Calculated properties

| Crystal | Space group | System | Method | Remark | Result | observed |
|---|---|---|---|---|---|---|
| SnTi$_{2}$N | P6$_{3}$/mmc | - | r2SCAN meta-GGA | - | electronic DOS in a window of about ±0.2 eV centered on the Fermi energy 0.718 states/eV per atom | - |
| Zn4S2SeTe | P-4m2 | - | r2SCAN+D3(BJ)-ATM | - | CBM effective mass 0.17 m₀ | - |
| Na2Ag3Br5 | C2/m | - | DFT (PBEsol) | without LO-TO splitting | highest-frequency Γ mode without LO–TO splitting 167 cm^-1 | - |
| TlY$_{2}$RbS$_{4}$ | P$\bar{6}$m2 | - | PET-OMat-S (machine-learned potential) | - | ΔE$_{f}$ -1.70 eV atom⁻¹ | - |
| Pd$_{7}$Co | Fm$\bar{3}$m | - | DFT (PBEsol) | - | unit cell dimension a 7.686 angstrom; crystal density 11.76 g/cm³; mean nearest-neighbor separation 2.717 angstrom | - |
| TbRu2B2 | I4/mmm | - | DFT (PBEsol) | - | electronic DOS in a window of about ±0.2 eV centered on the Fermi energy 1.657 states/eV per atom; spin polarisation near the Fermi level -65.62 %; G$_{Hill}$ 61.53 GPa; Young's modulus E in the Hill approximation 145.6 GPa; elastic tensor component C$_{11}$ 180.4 GPa; elastic tensor component C$_{12}$ 14.07 GPa | - |
| Al$_{2}$Fe$_{5}$ | R$\bar{3}$m | - | SevenNet-0 (machine-learned potential) | - | volume per atom 12.0 Å3/atom | - |
| Cs$_{2}$SeI$_{4}$ | I4/mmm | - | HSE06 hybrid DFT | doubtful | hole effective mass (harmonic mean over directions) 6.513 m₀ | - |
| Al$_{3}$Ir$_{2}$Sc | P6/mmm | - | DFT (PBEsol) | - | electronic DOS in a window of about ±0.2 eV centered on the Fermi energy 0.618 states/eV per atom; G$_{Hill}$ 82.12 GPa; Young's modulus E in the Hill approximation 210.3 GPa; elastic tensor component C$_{11}$ 234.4 GPa; elastic tensor component C$_{12}$ 103.2 GPa; elastic tensor component C$_{13}$ 103.0 GPa | - |
| CuLaOS | P4/nmm | under 5 GPa pressure | DD-RSH-CAM | - | calculated E$_{gap}$ 3.46 eV | CuLaOS (tetragonal layered CuLaOS-type, P4/nmm) at ambient pressure: band gap 3.14 eV (powder, optical absorption edge) |
| TlRb$_{2}$KCl$_{6}$ | R$\bar{3}$ | - | r2SCAN meta-GGA | - | static k value 6.9 | - |
| Sm2Rh6BC | Fm-3m | - | HSE06 hybrid DFT | - | calculated E$_{gap}$ 0.00 eV | - |
| tetragonal ErSi$_{2}$ | - | - | r2SCAN meta-GGA | doubtful: it relaxed to a cell whose proportions differ from the given one's by over 8% | magnetic moment 0.84 μB per atom | - |
| MnSe2 | P-3m1 | on the lattice of MnS2 | r2SCAN+rVV10 | without LO-TO splitting | highest-frequency Γ mode without LO–TO splitting 326 cm^-1 | - |
| CrVO4-type VInO$_{4}$ | - | - | DFT (PBEsol) | - | Tr(κ$_{L}$)/3 at 300 K 10.71 W/m·K; direction-averaged lattice contribution to the thermal conductivity at 300 K with every element isotopically pure 10.73 W/m·K | - |
| BAlPSb | R3m | - | DFT-LDA | - | elastic tensor component C$_{13}$ 38.48 GPa; elastic tensor component C$_{33}$ 217.2 GPa; elastic tensor component C$_{44}$ 50.85 GPa; polycrystalline Poisson's ratio ν (Hill average) 0.223; empirically predicted hardness H$_{V}$ 9.580 GPa; longitudinal sound speed in the polycrystalline material 6.519 km s⁻¹ | - |
| Al$_{5}$Cu | P2/m | - | PET-OMat-S (machine-learned potential) | - | bulk elastic modulus 87 GPa | - |
| ZnCuTiMg | F$\bar{4}$3m | (110)-plane biaxial strain: +1% | DFT-LDA | - | volume per atom 14.7 Å3/atom | - |
| SnCoMn$_{2}$ | F$\bar{4}$3m | - | HSE06 hybrid DFT | - | softest optical mode frequency at q = 0 (negative if unstable) 136.9 cm^-1 | - |
| ZnMg$_{4}$S$_{5}$ | R3m | - | r2SCAN meta-GGA | - | ΔE$_{f}$ -1.52 eV atom⁻¹ | - |
| Sb2Te5 | C2/m | - | DFT-LDA | - | ΔE$_{f}$ 0.05 eV atom⁻¹ | - |
| In$_{2}$AlCo$_{4}$Ge | Pmmm | (001)-plane biaxial strain: +4.5% | GAM | - | magnetic moment 0.38 μB per atom | - |
| Ti$_{4}$Se$_{7}$S | Cm | - | HSE06 hybrid DFT | - | calculated E$_{gap}$ 0.00 eV | - |
| AgLiB$_{2}$Te$_{4}$ | I$\bar{4}$ | - | DFT (PBEsol) | - | hole effective mass (harmonic mean over directions) 0.317 m₀; G$_{Hill}$ 22.01 GPa; Young's modulus E in the Hill approximation 58.27 GPa; elastic tensor component C$_{11}$ 84.26 GPa; elastic tensor component C$_{12}$ 38.04 GPa | - |
| LaCoP | I41md | +1.6% biaxial strain in the (001) plane, other dimensions held | PET-OMat-S (machine-learned potential) | - | softest optical mode frequency at q = 0 (negative if unstable) 79.31 cm^-1 | - |
| PtTa$_{5}$ | C2/m | (100)-plane biaxial strain: -0.75% | SevenNet-0 (machine-learned potential) | - | E$_{strained}$ − E$_{unstrained}$ 0.783 meV/atom; avg. in-plane stress (+ = tension) -0.905 GPa | - |
| ZnInF$_{3}$ | Pm$\bar{3}$m | - | HSE06 hybrid DFT | - | calculated minimum vertical band gap 3.980 eV | - |
| Sn$_{2}$Ge$_{3}$C | P3m1 | - | DFT (PBEsol) | - | elastic tensor component C$_{33}$ 152.0 GPa; elastic tensor component C$_{44}$ 34.26 GPa; polycrystalline Poisson's ratio ν (Hill average) 0.272; empirically predicted hardness H$_{V}$ 5.630 GPa; longitudinal sound speed in the polycrystalline material 4.524 km s⁻¹; polycrystalline shear wave velocity 2.533 km s⁻¹ | - |
| full-Heusler Fe$_{2}$TiGe | - | - | PET-OMat-S (machine-learned potential) | - | ΔE$_{f}$ -0.48 eV atom⁻¹ | - |
| Co$_{4}$Mn | I4/m | - | DFT-LDA | doubtful: it includes the strain energy of another functional's geometry | ΔE$_{f}$ 0.03 eV atom⁻¹ | - |
| YAgSeS | P3m1 | +1% biaxial strain in the (0001) plane | DFT (PBEsol) | - | volume per atom 23.9 Å3/atom | - |
| rock-salt CaO | Fm-3m | -1% biaxial strain in the (110) plane | DFT-LDA | - | calculated minimum vertical band gap 3.804 eV | unstrained CaO (NaCl type, Fm-3m): smallest direct gap 6.88 eV (single crystal, 2 K, direct gap at X point) |